Simulation summary

r2SCAN+D3(BJ)-ATM gives RbNaAg₂Se₂ [#12] a volume per atom of 32.3 Å3/atom.
MACE-MPA-0 (machine-learned potential) predicts that Ti₄NbCu₃ [#123] (remark: doubtful: it relaxed to a cell whose proportions differ from the given one's by over 8%) has a volume per atom of 15.3 Å3/atom.
PBEsol predicts that NbCo₂Cu [#139] has a volume per atom of 12.0 Å3/atom.
GAM predicts that BaCuSn₂ [#63] has a volume per atom of 29.4 Å3/atom.
PBEsol predicts that In [R-3m] has a volume per atom of 25.6 Å3/atom. When In (I4/mmm) is measured, the volume is 26.14 Å³/atom (diffraction).
vdW-DF3-opt2 predicts that HfGe₂ [#63] has a volume per atom of 17.6 Å3/atom. In the lab, it shows a volume of 18.03 Å³/atom (diffraction).
PET-OMat-S (machine-learned potential) predicts that Zr2FeSi2 [C2/m] (-1% uniaxial strain along [001]) has a volume per atom of 16.0 Å3/atom.
r2SCAN gives In₃Al₂As₂Sb₃ [#160] (-3% (0001) biaxial strain) a volume per atom of 28.8 Å3/atom.
r2SCAN+rVV10 predicts that WTe₂ [#64] has a volume per atom of 26.0 Å3/atom.
PBEsol predicts that Na2Ta2Se3S [P3m1] has a volume per atom of 19.2 Å3/atom.
PBEsol gives AuGa3As2Se2 [P-4m2] a volume per atom of 23.5 Å3/atom.
PET-OMAD-S (machine-learned potential) gives In2Al6Sb5As3 [P3m1] a volume per atom of 28.0 Å3/atom.
rev-vdW-DF2 gives NbOBrI2 [C2/m] (at 4 GPa) a volume per atom of 25.6 Å3/atom.
r2SCAN+D3(BJ) predicts that C₅H₅NO₃ [#62] (P = 2 GPa) has a volume per atom of 8.6 Å3/atom. In the lab, C5H5NO3 (Pnma) at ambient pressure shows a volume of 10.29 Å³/atom (293 K, diffraction).
r2SCAN+rVV10 gives ikunolite (Bi₄S₃) a volume per atom of 28.6 Å3/atom. In the lab, Bi4S3 (R-3m) shows a volume of 27.83 Å³/atom (diffraction).
PET-OMat-S (machine-learned potential) gives ScZn₃AlO₆ [#160] (P = 1.5 GPa) a volume per atom of 11.5 Å3/atom.